DFT results

We ran LDA on Ag2CuInS4(100) (space group I-4) (slab thickness = 8.4 Å) and found that its mean density of states in a window of roughly ±0.2 eV centred on EF is 0.384 states/eV per atom.

We ran HSE12 on NaNiO2(100) (space group Pmmn) (slab thickness = 8.4 Å) and found that its highest spin moment of any atom is 1.632 Bohr magnetons.

We ran HSE on Zr2NbCN2 (space group P-3m1) and found that its mean density of states in a window of roughly ±0.2 eV centred on EF is 0.263 states/eV per atom.

When a neutral oxygen-site vacancy (VO) (site 7 of 8) in MgFe2P2O8 (space group P1) (26-atom supercell) is calculated with HSE (remark: doubtful), the calculated max. energy gap near EF is 2.564 eV and the calculated HOMO-LUMO energy gap ΔEHL is 2.564 eV.

When ordered InP0.25As0.5Sb0.25(100) (space group I-42m) (slab thickness = 6.1 Å) is calculated with r²SCAN, the surface energy σ is 0.74 J/m^2.

When FeIr2Ni (space group I-4m2) is calculated with GGA-PBEsol, the c12 is 211.2 GPa, the c13 is 210.8 GPa, the c33 is 466.6 GPa, the c44 is 177.9 GPa, the highest spin moment of any atom is 2.265 Bohr magnetons and the Poisson's ratio (Voigt–Reuss–Hill average) is 0.283.

We ran v2-sregTM on Hf4GePN2(11-20) (space group P-6m2) (slab thickness = 8.2 Å) and found that its E_vac − EF is 3.64 eV.

When Ir5CoAl4(110) (space group P4/mmm) (slab thickness = 8.4 Å) is calculated with r²SCAN, the surface energy σ is 2.20 J/m^2.

We ran GGA-PBEsol on Y4ZnC2Bi(11-20) (space group P-6m2) (slab thickness = 3.6 Å) and found that its E_vac − EF is 2.47 eV.

When Ga substituting for B in Sc2Rh5CuB2 (space group P4/mbm) (1 in 8) is calculated with MS-B86bl (remark: doubtful: it includes the strain energy of another functional's geometry), the ΔE_sub is 1.07 eV.

When BaEuTi2O5 (space group I4mm) is calculated with r²SCAN, the mean density of states in a window of roughly ±0.4 eV centred on EF is 0.697 states/eV per atom, the spin polarization ratio near the Fermi energy is 61.41 %, the highest spin moment of any atom is 6.796 Bohr magnetons and the Ba2Ti2O5–Eu2Ti2O5 mixing energy (P4/mmm endmembers as reference) is 16.12 meV/atom.

We ran GGA-PBEsol on Au5In2(001) (space group C2/c) (slab thickness = 15.0 Å) and found that its E_vac − EF is 4.51 eV.

When a neutral sodium-site vacancy (VNa) (site 1 of 2) in Na2MnSnSe4 (space group I-4) (pure-element reservoirs, 32-atom supercell) is calculated with MACE-MPA-0 (machine-learned potential), the defect formation energy is 2.02 eV.

When substitutional selenium on the sulfur site (SeS) (4-fold site) in Sc3S4 (space group P-1) (1 out of 16) is calculated with r²SCAN, the lattice parameter along the a axis is 3.685 Å, the lattice constant b is 6.386 Å, the unit-cell parameter c is 6.421 Å, the ⟨d⟩ from the doped site to its 4 NNs is 2.655 Å and the relative change in volume per atom is 0.685 %.

We ran N12 on substitutional lithium on the zinc site (LiZn) in cubic Zn3N2 (1 out of 24) and found that its ΔE_sub is -0.25 eV.

When neutral antisite germanium on the zinc sublattice (GeZn) in Rh2ZnGe (space group Fm-3m) (pure-element reservoirs, 32-atom supercell) is calculated with r²SCAN, the defect formation energy is 1.13 eV.

When BaYCo4P4 (space group P4/mmm) is calculated with r²SCAN, the lowest optical phonon frequency at Γ (imaginary shown as negative) is 83.43 cm^-1.

When a neutral indium-site vacancy (VIn) (site 1 of 2) in ordered Sc0.2In0.4Al0.4N (space group Cm) (pure-element reservoirs, 30-atom supercell) is calculated with HSE (remark: doubtful: it includes the strain energy of another functional's geometry), the defect formation energy is 5.75 eV.

When substitutional germanium on the tin site (GeSn) in RhSn2 (space group I4/mcm) (1 out of 16) is calculated with r²SCAN, the lattice parameter along the a axis is 6.403 Å, the unit-cell parameter c is 5.697 Å, the ⟨d⟩ from the doped site to its 15 NNs is 3.195 Å and the relative change in volume per atom is -1.183 %.

When the (110) surface of Co4ZnGa3 (space group P4/mmm) (4.0 Å film) is calculated with PET-OMat-S (machine-learned potential), the surface energy σ is 1.47 J/m^2.

We ran r²SCAN on a neutral Ag vacancy in Ti4AgIn3 (space group I4/mmm) (32-atom cell) and found that its average nearest-neighbor outward relaxation at the defect site is -0.012 Å and its displacement d_max of the most displaced host atom is 0.035 Å.

When HfPtSi (space group Pnma) is calculated with r²SCAN+SOC, the volume per atom is 15.9 Å³ per atom. In experiments on HfPtSi (Pnma), the volume is 15.91 Å³/atom (diffraction).

When BaIrRhCu (space group R3m) is calculated with r²SCAN, the c12 is 93.61 GPa, the c13 is 19.56 GPa, the c33 is 124.8 GPa, the c44 is 8.77 GPa, the highest spin moment of any atom is 0.523 Bohr magnetons and the Poisson's ratio (Voigt–Reuss–Hill average) is 0.332.

We ran HSE on a neutral oxygen-site vacancy (VO) (next to 1 Hf and 2 Nb) in ordered Hf0.5Ti0.5NbO4 (space group C2) (36-atom supercell) and found that its mean density of states in a window of roughly ±0.4 eV centred on EF is 0.055 states/eV per atom, its spin polarization ratio near the Fermi energy is 9.81 %, its net spin magnetisation per cell is 4.497 Bohr magnetons and its highest spin moment of any atom is 0.755 Bohr magnetons.

We ran TPSSh on Mg2AgInSe4 (space group I-42m) and found that its volume per atom is 27.5 Å³ per atom.

When Sr2MgAu(110) (space group P4/mmm) (slab thickness = 13.4 Å) is calculated with TASK, the E_vac − EF is 1.91 eV.

We ran r²SCAN+SOC on ZrPdIn2(001) (space group Cmcm) (slab thickness = 10.4 Å) and found that its surface energy σ is 1.49 J/m^2.

We ran r²SCAN on ordered SrMn2Si0.5Ge1.5 (space group Amm2) and found that its Poisson's ratio (Voigt–Reuss–Hill average) is 0.188, its polycrystalline longitudinal elastic wave velocity vl is 4.925 km s⁻¹, its polycrystalline transverse sound velocity is 3.053 km s⁻¹ and its Debye characteristic temperature from elastic data is 365.8 K.

When Bi3AsSe2 (space group C2/c) is calculated with r²SCAN, the lattice parameter along the a axis is 7.045 Å, the lattice constant b is 13.93 Å, the unit-cell parameter c is 7.427 Å, the mass per unit volume is 8.557 g/cm³, the average nearest-neighbor distance is 2.983 Å and the angle β between the conventional lattice vectors a and c is 113.7 degrees.

We ran AM05 on a neutral antimony-site vacancy (VSb) (site 2 of 2) in ordered In0.25Al0.75As0.5Sb0.5 (space group R3m) (pure-element reservoirs, 32-atom supercell) (remark: doubtful: it includes the strain energy of another functional's geometry) and found that its defect formation energy is 3.32 eV.

When LaYAg2(110) (space group P4/mmm) (slab thickness = 10.3 Å) is calculated with GGA-PBEsol, the surface energy σ is 0.94 J/m^2.

We ran LDA on substitutional carbon on the boron site (CB) (site 4 of 4) in W3CrB4 (space group P1) (1 out of 16) (remark: doubtful: it includes the strain energy of another functional's geometry) and found that its ΔE_sub is 2.13 eV.